First-principles data

## C10H17 (P-1)
r²SCAN+rVV10 results
net magnetization: 0.0 μ_B/atom

## LiAuGe2Cl6 (Pa-3)
r2SCAN results
incompressibility: 12 GPa

## Ca11Fe2N10 (Cm), temperature: 300
r2SCAN results
remark: without scattering by spins
largest eigenvalue of κ_lat (r2SCAN, phonon BTE, T = 300 K): 3.93 W/m·K
direction-averaged phonon thermal conductivity of the isotopically pure crystal at 300 K from the Boltzmann transport equation with r2SCAN: 2.98 W/m·K
aa component of the lattice thermal conductivity tensor at 300 K (BTE with r2SCAN force constants): 3.93 W/m·K
b-axis κl at T = 300 K obtained by solving the BTE with the r²SCAN functional: 2.64 W/m·K
c-axis κ_lat at 300 K from first-principles Boltzmann transport (r²SCAN): 2.36 W/m·K

## trirutile iron(III) tellurate
r²SCAN+U results
ρ: 5.72 g/cm^3
formation energy ΔEcp relative to the most competing phases: -97 meV per atom

## Hg4Se3S (Pmn21), (120) surface
r²SCAN+rVV10 results
remark: perhaps lowered by a distortion
surface energy: 0.2 J/m²

## SrCu2O2 (I41/amd)
r²SCAN+U results
V/N: 15 Å³/atom

## GaAlO3 (Pna21)
HSE06 results
calculated direct band gap: 5.45 eV
observed: GaAlO3 (alloy, R-3c): band gap 6.45 eV (film, XPS energy-loss onset)

## MgNiB4 (Cmmm)
r2SCAN results
incompressibility: 194 GPa

## MoO2F2 (R3c), window: 700 1400
r2SCAN results
remark: with a line 84% as strong at 827 cm⁻¹
Raman shift of the strongest line from 700 to 1400 cm⁻¹: 886 cm^-1

## Ba3BN3 (Pmma)
r2SCAN results
net magnetization: 0.0 μ_B/atom

## ZnPd3O7 (R-3), temperature: 300
HSE06 results
phonon thermal conductivity along c at 300 K from Boltzmann transport calculations with the HSE06 hybrid functional: 8.92 W/m·K

## HfTaCoNiSi2 (R3m)
r2SCAN results
net magnetization: 0.0 μ_B/atom